* ScV₂ [P6/mmm, #191], ε_biax = +3% in the (0001) plane: r2SCAN meta-GGA density of states within about 0.2 eV of the Fermi level 0.798 states/eV per atom, mean Fermi velocity 3.198 10⁵ m/s, energy relative to the unstrained cell 22.37 meV/atom, mean in-plane stress, positive in tension 7.115 GPa
* Pd5PbSb [P4/mmm]: GGA-PBEsol (remark: doubtful) refractive index at 589 nm 2.266
* ZnHgV₂O₇ [C2, #5], C2 ordered phase, 100% dissimilar pairs: GGA-PBEsol onset of strong absorption (10 per μm) 2.684 eV, reflectance at 589 nm 22.92 %, refractive index at 589 nm 2.837, extinction coefficient at 589 nm 0.012, refractive index at 193 nm 1.704, extinction coefficient at 193 nm 1.529
* cristobalite-type GeO₂ [P4₁2₁2, #92]: evGW@r2SCAN computed smallest direct gap 7.666 eV; vs lab value: GeO2 (rutile, P42/mnm): band gap = 4.68 eV (10 K, optical absorption)
* InS [Pnnm], +1.5% uniaxial strain along [001], other dimensions held: PBEsol+D3(BJ) (remark: doubtful: a control may not isolate what it is meant to, or may not be quite as described) computed smallest direct gap 1.688 eV; vs lab value: unstrained InS (orthorhombic, Pnnm): smallest direct gap = 2.58 eV (single crystal, 10 K, optical absorption)
* HgCu₂SbS₄ [I4̄2m, #121]: GGA-PBEsol volume 21.5 Å³/atom
* ordered Hg₀.₂Mg₀.₈S [I4̄, #82]: HSE06 hybrid DFT computed smallest direct gap 3.451 eV, hole mass (harmonic mean over directions) 0.683 m_e
* Y₄Al₃N₇ [R3m, #160]: PET-OMAD-S (machine-learned potential) lowest optical phonon at the zone centre (negative if imaginary) 66.48 cm⁻¹
* Ti4Co2CuIn4 [P2/m]: r2SCAN meta-GGA density 7.351 g/cm³, mean distance to the nearest neighbour 2.554 Å, lattice constant a 7.113 Å, lattice constant b 3.075 Å, lattice constant c 8.614 Å, β of the conventional cell 94.08 °
* Ti₆AlSnC₂ [Fm3̄m, #225]: GGA-PBEsol computed band gap 0.00 eV
* CTe2 [Pnma]: r2SCAN+D3(BJ) volume 34.8 Å³/atom
* MnB₂ [P6/mmm, #191]: DFT-LDA (remark: not the ground state; without LO-TO splitting) top optical phonon 928 cm-1
* C₁₇H₂₂B₁₀ [P1̄, #2], P = 0.5 GPa: DFT-LDA (remark: doubtful) hole mass (harmonic mean over directions) 4.349 m_e
* SbAl4PAs4 [Imm2], at 4 GPa: r2SCAN meta-GGA density of states within about 0.2 eV of the Fermi level 0.253 states/eV per atom
* Co2Pt [P-3m1], +2% biaxial strain in the (0001) plane: r2SCAN-L volume 13.1 Å³/atom
* Ti₂FePdSb₂ [I4̄2d, #122], P = 10 GPa: EV93 computed band gap 0.83 eV
* ZnAg₂SiTe₃S [P1, #1]: PET-OMat-S (machine-learned potential) lowest optical phonon at the zone centre (negative if imaginary) 23.59 cm⁻¹
* CoCu₃ [P4/nmm, #129]: GGA-PBEsol bulk modulus 180 GPa
* CsLaCdS₃ [Cmcm, #63]: HSE06 hybrid DFT volume 31.7 Å³/atom
* Nb [Fd3̄m, #227]: DFT-LDA transverse speed of sound in a polycrystal 2.362 km/s, elastic Debye temperature 304.4 K; vs lab value: Nb (Im-3m): transverse speed of sound = 2.092 km/s (293 K), Debye temperature = 275 K (low-temperature value)
* RuBi₂AlO₆ [R3̄, #148]: rev-vdW-DF2 density of states within about 0.2 eV of the Fermi level 0.452 states/eV per atom, spin polarisation near the Fermi level -84.81 %, largest spin moment on one atom 0.715 μB
* InSe [I4/mmm, #139]: GGA-PBEsol volume 24.3 Å³/atom
* C₅H₅ClIP [P2₁/m, #11]: r2SCAN+D3(BJ) (remark: doubtful) mean electron mass 2.31 m_e
* Ba₇Sb₃N₂ [I4/mmm, #139]: r2SCAN meta-GGA density of states within about 0.4 eV of the Fermi level 0.602 states/eV per atom
* VIr₄Co₃ [I4/mmm, #139]: DFT-LDA (remark: doubtful: it includes the strain energy of another functional's geometry) energy of formation -0.17 eV/atom
* Ta₆W₅Ru [Immm, #71]: PET-OMat-S (machine-learned potential) bulk modulus 243 GPa
* MgPb₄SSe₄ [I4/m, #87], P = 3 GPa: GLLB-SC mean electron mass 0.23 m_e
* NO₂ [P1̄, #2], P = 3 GPa: rVV10 volume 11.2 Å³/atom; vs lab value: NO2 (P21/c) at ambient pressure: volume = 13.54 Å³/atom (228 K, diffraction)
* FeI3 [P-31m]: r2SCAN meta-GGA net moment 1.25 μB/atom
* ZnMn₂SnO₆ [R3, #146], ferromagnetic configuration: PBEsol+U net moment 0.80 μB/atom
* Hf2Zr2S5Se3 [Pm], +3% shear strain between [100] and [010]: r2SCAN+D3(BJ) mean distance to the nearest neighbour 2.566 Å, shortest distance from S to its first shell of neighbours 2.523 Å, longest distance from S to its first shell of neighbours 2.583 Å
* BeCdSi2As4 [I-4]: mTASK (remark: doubtful) mean electron mass 0.33 m_e